* orthorhombic V2WC [Cmcm]: r2SCAN meta-GGA density of states within about 0.2 eV of the Fermi energy 0.451 states/eV per atom
* L12-ordered Pt3Co, +1% uniaxial strain along [001], other dimensions held: DFT (PBEsol) density of states within about 0.2 eV of the Fermi energy 1.393 states/eV per atom, ⟨vF⟩ 3.300 10⁵ m/s, spin polarization P close to the Fermi level -40.35 %, highest spin magnetic moment among all atomic sites 1.924 μB, spin-orbit-induced magnetic anisotropy energy (positive for an easy axis) 0.043 meV per atom, magnetocrystalline anisotropy energy density (positive for an easy axis) 0.490 MJ/m³ [measured: Pt3Co (phase not stated): magnetic anisotropy constant = 0.38 MJ/m³ (uniaxial perpendicular Ku, polycrystalline MBE film grown on silica at 300 C); unstrained Pt3Co (Pm-3m): ordered moment = 1.64 μB (for Co, polarized neutron diffraction)]
* ZrCu6Al [P4/mmm]: r2SCAN+SOC density of states within about 0.2 eV of the Fermi energy 0.518 states/eV per atom
* CaMnPH [P63mc], on the lattice of CaCdPH: WC density of states within about 0.2 eV of the Fermi energy 0.396 states/eV per atom, spin polarization P close to the Fermi level -45.44 %, highest spin magnetic moment among all atomic sites 4.182 μB
* monoclinic ordered HgSnAs0.5Sb1.5 [C2]: r2SCAN meta-GGA density of states within about 0.2 eV of the Fermi energy 0.038 states/eV per atom
* hexagonal GaPdPtPr [P6_3mc]: DFT (PBEsol) density of states within about 0.2 eV of the Fermi energy 2.135 states/eV per atom, spin polarization P close to the Fermi level 78.68 %, highest spin magnetic moment among all atomic sites 1.884 μB
* Ba2Cu6In [P-3m1]: DFT (PBEsol) density of states within about 0.2 eV of the Fermi energy 0.516 states/eV per atom, C11 50.17 GPa, C12 59.27 GPa, C13 54.30 GPa, C33 80.30 GPa, C44 28.36 GPa
* Cs2CrBr6 [Fm-3m], +1% uniaxial strain along [110]: r2SCAN meta-GGA density of states within about 0.2 eV of the Fermi energy 1.611 states/eV per atom, spin polarization P close to the Fermi level 49.93 %, highest spin magnetic moment among all atomic sites 2.901 μB, elastic strain energy 0.043 meV per atom, uniaxial tensile stress (negative in compression) 0.093 GPa
* monoclinic Ti2CoS4 [C2/m], at 6 GPa: DFT-LDA density of states within about 0.2 eV of the Fermi energy 0.569 states/eV per atom
* trigonal Ni2Pd [P-3m1], +1.5% biaxial strain in the (0001) plane, other dimensions held: DFT (PBEsol) density of states within about 0.2 eV of the Fermi energy 1.714 states/eV per atom, ⟨vF⟩ 2.477 10⁵ m/s, spin polarization P close to the Fermi level -78.00 %, highest spin magnetic moment among all atomic sites 0.749 μB, orbital part of the moment on the most strongly magnetic element 0.069 μB, elastic strain energy 7.798 meV per atom
* orthorhombic In2NiYb [Cmcm]: HSE12s density of states within about 0.2 eV of the Fermi energy 0.348 states/eV per atom
* MnAsSiO [Pmma]: MS-B86bl (remark: not the ground state) density of states within about 0.2 eV of the Fermi energy 0.410 states/eV per atom, spin polarization P close to the Fermi level 17.67 %, highest spin magnetic moment among all atomic sites 3.296 μB